DFT results

formula  space group  system  expt.  theory  remark  result
TiO<sub>2</sub>  Fd-3m, No. 227  -  TiO2 (phase not stated): refractive index 2.7 (at 632 nm, 298 K); TiO2 (rutile, P42/mnm): electronic permittivity 7 (single crystal, direction not clearly stated), size of the birefringence 0.29 (at 589 nm, uniaxial positive)  DFT-PBEsol  -  softest optical mode frequency at q = 0 (negative if unstable) 39.21 cm-1; orientationally averaged electronic relative permittivity ε<sub>r</sub>,∞ 3.208; orientationally averaged refractive index in the long-wavelength limit 1.791; optical anisotropy Δn (n<sub>e</sub> − n<sub>o</sub>) 0.000
TaNbO<sub>5</sub>  Pm, No. 6  +1% uniaxial deformation along [001]  -  DFT-PBE  -  average electron effective mass 0.67 m_e
Cd<sub>2</sub>SSe  P-4m2, No. 115  -  -  DFT-PBE  -  cell parameter a 4.290 Å; c-axis lattice parameter 6.065 Å; crystal density 4.997 g/cm3; mean nearest-neighbour distance 2.606 Å
W<sub>4</sub>S<sub>3</sub>Se<sub>5</sub>  Cm, No. 8  Cm atomic arrangement with 40% mixed pairs  -  PET-OMat-S (machine-learned potential)  doubtful: it includes the strain energy of another functional's geometry  E<sub>form</sub> -0.64 eV atom⁻¹
2H-SiC  P6<sub>3</sub>mc, No. 186  +1.2% uniaxial deformation along [1-100]  -  EDIP (force field)  -  elastic strain energy 1.739 meV per atom; σ (uniaxial, tension positive) 4.506 GPa
InGaSe<sub>2</sub>  P-6m2, No. 187  -  -  PET-OMAD-S+D3(BJ) (machine-learned potential)  -  B<sub>0</sub> 36 GPa
AuScZn2  Fm-3m  on the lattice of AuAgZn2  -  DFT-PBEsol  without LO-TO splitting  maximum zone-center phonon frequency (no LO-TO splitting) 266 cm-1
antifluorite Li<sub>2</sub>S  Fm-3m, No. 225  (001) plane strained biaxially by +2%  unstrained Li2S (Fm-3m): highest zone-centre phonon 373 cm⁻¹ (powder, Raman spectroscopy)  DFT-PBEsol  without LO-TO splitting  maximum zone-center phonon frequency (no LO-TO splitting) 389 cm-1
Li<sub>2</sub>Ga<sub>2</sub>SiGe<sub>3</sub>O<sub>12</sub>  P1, No. 1  -  -  PBE0  -  computed energy gap 5.66 eV
antiperovskite Fe<sub>3</sub>PdN  -  -  -  DFT-PBE  -  volume per atom 11.5 Å³/atom
In<sub>4</sub>TeSe<sub>2</sub>S  P3m1, No. 156  -  -  PBE+D3(BJ)  doubtful: the gap is so narrow that the bands may be inverted  average electron effective mass 0.05 m_e
NaCl-type InAs  -  -  bulk modulus 40.6 GPa (rock-salt, high-pressure phase, extrapolated to zero pressure, EDXD)  DFT (r2SCAN)  -  B<sub>0</sub> 72 GPa
FeSe  -  sheet  -  DFT (LDA)  doubtful; without LO-TO splitting  maximum zone-center phonon frequency (no LO-TO splitting) 357 cm-1
zinc-blende GaP  F-43m, No. 216  +4.5% [110]/[001] shear strain  unstrained GaP (F-43m): hole mass 0.5 m_e (mean value)  PBE+D3(BJ)  -  hole effective mass (harmonic mean over directions) 0.221 m_e; elastic strain energy 8.340 meV per atom; shear stress τ 2.913 GPa
Li<sub>2</sub>PbTiO<sub>4</sub>  I-4m2, No. 119  -  -  DFT-PBE  -  volume per atom 12.7 Å³/atom
Al4P3As  I-42m  +0.5% biaxial strain in the (001) plane  -  HSE06@PBE  -  computed minimum vertical band gap 2.168 eV
Y<sub>2</sub>InGaO<sub>6</sub>  P-6m2, No. 187  uniaxial strain ∥ [1-100]: +2%, transverse dimensions constant  -  DFT-PBEsol  -  hole effective mass (harmonic mean over directions) 1.149 m_e; elastic strain energy 3.543 meV per atom; σ (uniaxial, tension positive) 4.588 GPa
Au  Fm-3m  -0.8% uniaxial strain along [001]  unstrained Au (Fm-3m): volume 16.88 Å³/atom (293 K, diffraction)  PET-OMat-S (machine-learned potential)  -  volume per atom 17.9 Å³/atom
ZrPt2Se6  P-3m1  -  -  hybrid DFT (HSE06)  -  computed energy gap 0.00 eV
InAlO<sub>3</sub>  Pm-3m, No. 221  -  -  revTPSS  -  average DOS within approximately ±0.2 eV of the Fermi level 0.233 states/eV per atom
ZnGaAlO4  Imma  -  -  GLLB-SC  -  average electron effective mass 0.34 m_e
D022 TaAl<sub>3</sub>  I4/mmm, No. 139  -  volume 15.75 Å³/atom (293 K, diffraction)  DFT (r2SCAN)  -  volume per atom 15.6 Å³/atom
Ta<sub>2</sub>Nb<sub>3</sub>P<sub>5</sub>  R-3m, No. 166  -  -  PET-MAD-S 1.6 (machine-learned potential)  without LO-TO splitting  maximum zone-center phonon frequency (no LO-TO splitting) 434 cm-1
GaAlP2  P-4m2  at 4.5 GPa  -  PET-MAD-S 1.6 (machine-learned potential)  -  volume per atom 19.4 Å³/atom
cubic ZnS  -  -  highest zone-centre phonon 278 cm⁻¹ (at 16 K, by Raman scattering)  DFT-PBEsol  without LO-TO splitting  maximum zone-center phonon frequency (no LO-TO splitting) 280 cm-1
Sc<sub>5</sub>AlN<sub>6</sub>  C2/m, No. 12  -  -  DFT-PBE  -  shortest center-to-vertex distance in the N coordination polyhedron 2.168 Å; largest N–ligand distance in the first coordination shell 2.317 Å
Sc<sub>3</sub>GaO<sub>6</sub>  R3, No. 146  (11-20) plane strained biaxially by -1.5%  -  DFT-PBEsol  doubtful  average electron effective mass 1.77 m_e
YVO3  P63/mmc  -  -  DFT-PBEsol  -  crystal density 5.102 g/cm3; mean nearest-neighbour distance 2.022 Å; cell parameter a 3.416 Å; c-axis lattice parameter 12.10 Å; shortest V nearest-neighbor distance 1.967 Å
Rb<sub>3</sub>TaNb<sub>2</sub>O<sub>9</sub>  Cm, No. 8  -  -  DFT (LDA)  -  average electron effective mass 0.50 m_e
YTaO4  C2/m  -  YTaO4 (C2/c): band gap 5.0 eV (transmittance)  HSE06@PBE  -  computed minimum vertical band gap 6.210 eV
Nb5C6  P63/mcm  -  -  DFT (LDA)  -  average DOS within approximately ±0.4 eV of the Fermi level 0.319 states/eV per atom
WNb<sub>3</sub>  P4/mmm, No. 123  -  -  DFT-PBEsol  -  volume per atom 16.9 Å³/atom